DFT results

tetragonal TaNi₅Al₄ [P4/mmm, No. 123] by r2SCAN → mean atomic volume 12 A^3/atom
tetragonal Zr₃Al₂ [P4/mbm, No. 127], under 10 GPa by PBEsol → mean atomic volume 19 A^3/atom
Sn4TeS7 [P3m1], +1.5% biaxial strain in the (0001) plane by rVV10 → mean atomic volume 25 A^3/atom
monoclinic NiAgCu₆ [P2/m, No. 10], under 5 GPa by PBEsol → mean atomic volume 12 A^3/atom
MnRhCoGe [F-43m] by r2SCAN-L → mean atomic volume 13 A^3/atom
orthorhombic HfSi₃C₄ [Amm2, No. 38], chemically ordered, Pm by GFN1-xTB (tight binding) → mean atomic volume 12 A^3/atom
B2 TiRu [Pm-3m], -1.5% uniaxial strain along [111] by WC → mean atomic volume 14 A^3/atom [experiment: unstrained TiRu (Pm-3m): volume 14.47 Å³/atom (diffraction)]
tetragonal Ti₄NiAg [P4/mmm, No. 123], +2% (110) biaxial strain by EAM (force field) → mean atomic volume 17 A^3/atom
rhombohedral Zr₃Mo₂C₂N₃ [R3m, No. 160], under 5 GPa by BEEF-vdW → mean atomic volume 12 A^3/atom
ullmannite-type IrBiSe by PBEsol → mean atomic volume 21 A^3/atom
tetragonal W₂B [I4/mcm, No. 140], under uniaxial strain of -2.25% in the [001] direction by r2SCAN → mean atomic volume 12 A^3/atom [experiment: unstrained W2B (I4/mcm): volume 12.26 Å³/atom (diffraction)]
Pb2SeTe [R-3m] by GFN1-xTB (tight binding) → mean atomic volume 28 A^3/atom
tetragonal BeCdSe₂ [I4̄2d, No. 122] by PET-MAD-S 1.6 (machine-learned potential) → mean atomic volume 22 A^3/atom
rhombohedral AuInSe₂ [R3̄m, No. 166] by PBEsol → mean atomic volume 22 A^3/atom
YZn2O6 [P-31m] by r2SCAN → mean atomic volume 12 A^3/atom
tetragonal Rh₂CuAl₄ [I4/mmm, No. 139] by r2SCAN+rVV10 → mean atomic volume 14 A^3/atom
hexagonal PbHSeBr [P6₃mc, No. 186] by r2SCANh → mean atomic volume 28 A^3/atom
TaCo4Al5 [P4/mmm] by HISS → mean atomic volume 12 A^3/atom
tetragonal Cu₄AgAl₅ [P4/mmm, No. 123] by PET-OMAD-S (machine-learned potential) → mean atomic volume 14 A^3/atom
cubic SO₂ [Fm3̄m, No. 225] by r2SCAN+rVV10 → mean atomic volume 10 A^3/atom [experiment: SO2 (Aea2): volume 18.45 Å³/atom (143 K, diffraction)]
hexagonal TaFeAs [P6̄2m, No. 189] by r2SCAN (remark: doubtful: it relaxed to a cell whose proportions differ from the given one's by over 8%) → mean atomic volume 14 A^3/atom
famatinite-type Cu₃AsSe₄, +0.5% (110) biaxial strain by PBEsol → mean atomic volume 21 A^3/atom
rhombohedral SbScO₃ [R3m, No. 160] by PBEsol → mean atomic volume 15 A^3/atom
tetragonal Hf₃Ga₂ [P4/mbm, No. 127], +2% (001) biaxial strain by mBEEF → mean atomic volume 19 A^3/atom